First-principles data

KSrCO3F (space group P-6m2)
functional: hybrid DFT (HSE06)
calculated bandgap energy: 6.06 eV
measured: optical gap 6.36 eV (single crystal, UV transmission cut-off wavelength)